## GaAlNAs (space group P3m1), (11-20) surface, 5.4 Å film
DFT-PBEsol results
E<sub>vac</sub> − E<sub>CBM</sub>: 4.71 eV

## K<sub>6</sub>Au<sub>2</sub>Si<sub>5</sub>Ge<sub>3</sub> (space group Pm)
WC results
remark: doubtful: it includes the strain energy of another functional's geometry
formation energy per atom: -0.19 eV atom⁻¹

## GaAlAs<sub>2</sub> (space group P3m1), Ge on the Al site (Ge<sub>Al</sub>) (site 2 of 3), 8.33% Ge
DFT-PBEsol results
remark: doubtful: the moment doesn't fit the electron count, so bands are partly filled on this k-mesh
total spin moment per cell: 0.711 μ_B
maximum local spin moment: 0.069 μ_B

## Ag<sub>3</sub>In<sub>2</sub>BiO<sub>6</sub> (010) surface (space group C2/m), 10.2 Å film
DFT-r2SCAN results
remark: doubtful: it includes the strain energy of another functional's geometry
E<sub>surf</sub>: 0.90 J/m²

## Zn<sub>5</sub>Se<sub>4</sub>Te (11-20) surface (space group R3m), 6.0 Å film
DFT-PBEsol results
IP: 5.61 eV

## PtAuSn<sub>3</sub>Ge<sub>5</sub> (space group P1)
DFT-PBEsol results
crystallographic density D<sub>x</sub>: 9.082 g/cm3
mean nearest-neighbor separation: 2.650 Å
unit cell dimension a: 6.102 Å
b: 6.167 Å
lattice constant c: 6.190 Å
mean Sn–neighbor distance (4 nearest neighbors): 2.829 Å

## CrFeSb<sub>2</sub> (space group P-3m1)
PET-OMat-S (machine-learned potential) results
minimum optical phonon frequency ω<sub>min</sub> at the Γ point (imaginary modes negative): 134.7 cm^-1

## LiCuIn<sub>2</sub>Se<sub>4</sub> (space group I-4), Ti on the In site (Ti<sub>In</sub>) (site 1 of 2), 12.5% Ti
DFT-PBEsol results
unit cell dimension a: 5.810 Å
lattice constant c: 11.71 Å
⟨d<sub>NN</sub>⟩ (dopant site, 4-fold coordination): 2.460 Å
relative variation of the volume per atom: -0.806 %

## C (space group Fmmm), sheet, 2 layers
rVV10 results
mean nearest-neighbor separation: 1.426 Å
thickness d from the bottommost to the topmost atom: 3.458 Å
average layer-to-layer distance: 3.458 Å

## CrSiTe3 (space group R-3), sheet, 2 layers
DFT-HSE06 results
magnetic moment: 0.60 μB/atom

## Au (111) surface (space group Im-3m), 4.8 Å film
EAM (force field) results
E<sub>surf</sub>: 1.56 J/m²
expt.: Au (Fm-3m): mean surface energy 1.41 J/m² (near melting point)

## PtNiSi2 (space group Pmn21), (100) surface, 5.3 Å film
DFT-PBEsol results
remark: doubtful: it includes the strain energy of another functional's geometry
E<sub>surf</sub>: 1.95 J/m²

## HfMoN<sub>2</sub> (11-20) surface (space group P-6m2), 7.3 Å film
DFT-PBE results
work function: 3.63 eV

## BiSbTe<sub>2</sub> (space group P3m1), neutral Bi vacancy (V<sub>Bi</sub>) (site 2 of 3), 36-atom cell, from the pure elements
rVV10 results
remark: doubtful: it includes the strain energy of another functional's geometry
ΔE<sub>f</sub>: 1.29 eV

## Zn<sub>5</sub>SeTe<sub>4</sub> (11-20) surface (space group R3m), 4.2 Å film
PET-MAD-S 1.6 (machine-learned potential) results
E<sub>surf</sub>: 0.29 J/m²

## BiSbTe3 (space group P21/m), sheet, 2 layers
PBE+D3(BJ) results
IP: 4.79 eV

## rutile GeO<sub>2</sub> (001) surface, 4.3 Å film
DFT-PBE results
E<sub>vac</sub> − E<sub>CBM</sub>: 6.24 eV

## AlBNP (11-20) surface (space group P3m1), 7.9 Å film
HSE06@PBE results
IP: 5.66 eV

## Ba2Mn3As2O2 (space group I-4m2), Ge substituting for As, 1 in 8
DFT-PBE results
D(E) averaged from about 0.4 eV below to about 0.4 eV above E<sub>F</sub>: 0.289 states/eV per atom
total spin moment per cell: 17.82 μ_B
maximum local spin moment: 3.939 μ_B

## In2AlSb3 (space group I-4m2), Pb substituting for Al, 1 in 5
DFT-r2SCAN results
energy of substitution: 1.03 eV

## GeSe (space group Pnma), neutral Ge vacancy (V<sub>Ge</sub>), under +2% of biaxial strain in the (100) plane, 32-atom cell
SCAN results
remark: doubtful
total spin moment per cell: 0.459 μ_B
maximum local spin moment: 0.065 μ_B

## Ge<sub>3</sub>C<sub>2</sub> (space group Cm), B on the C site (B<sub>C</sub>) (site 3 of 4), 25% B
GFN1-xTB (tight binding) results
D(E) averaged from about 0.4 eV below to about 0.4 eV above E<sub>F</sub>: 0.074 states/eV per atom

## Hf<sub>3</sub>C<sub>2</sub>N (space group Immm)
DFT (LDA) results
remark: doubtful: it includes the strain energy of another functional's geometry
ΔE<sub>mix</sub> vs. Fm-3m HfN and Fm-3m HfC: -59.88 meV atom⁻¹

## C14 Laves phase TiFe2 (space group P63/mmc)
rSCAN results
remark: doubtful
D(E) averaged from about 0.4 eV below to about 0.4 eV above E<sub>F</sub>: 0.646 states/eV per atom
spin polarisation near the Fermi level: -11.51 %
maximum local spin moment: 2.430 μ_B
expt.: ordered moment 1.4 μB (for Fe, the largest, on the 6h site, at 4 K)

## VNbO<sub>4</sub> (space group I4<sub>1</sub>md), neutral vanadium on the Nb site, 36-atom cell
DFT-HSE06 results
total spin moment per cell: 12 μ_B
maximum local spin moment: 1.509 μ_B

## K<sub>4</sub>ZnP<sub>2</sub> (space group R-3m), under +3% of biaxial strain in the (0001) plane (on the ordered crystal's own axes)
HSE03 results
theoretical widest DOS gap near the Fermi level E<sub>F</sub>: 1.389 eV
theoretical HOMO-LUMO gap: 1.389 eV

## GeSi2 (space group P3m1), In substituting for Ge (site 2 of 2), 1 in 8
DFT-PBE results
remark: doubtful
total spin moment per cell: 0.209 μ_B
maximum local spin moment: 0.016 μ_B

## HfTe<sub>2</sub> (space group P-3m1), Bi on the Te site (Bi<sub>Te</sub>), 1 in 18
PBE+D3(BJ) results
D(E) averaged from about 0.4 eV below to about 0.4 eV above E<sub>F</sub>: 0.337 states/eV per atom

## Sc<sub>2</sub>Ni<sub>2</sub>In (space group P4/mbm)
DFT-PBEsol results
formation energy per atom: -0.55 eV atom⁻¹

## hexagonal GaTe (space group P63/mmc), sheet, 3 layers
PBE+D3+SOC results
E<sub>vac</sub> − E<sub>CBM</sub>: 4.17 eV

## Nb<sub>3</sub>W<sub>2</sub>Mo (space group P3m1)
DFT-PBE results
atomic volume: 16.9 A^3/atom

## HfTiN2 (space group P4/mmm), neutral Hf-on-Ti antisite, under +2% of biaxial strain in the (001) plane, 32-atom cell
DFT (LDA) results
D(E) averaged from about 0.4 eV below to about 0.4 eV above E<sub>F</sub>: 0.377 states/eV per atom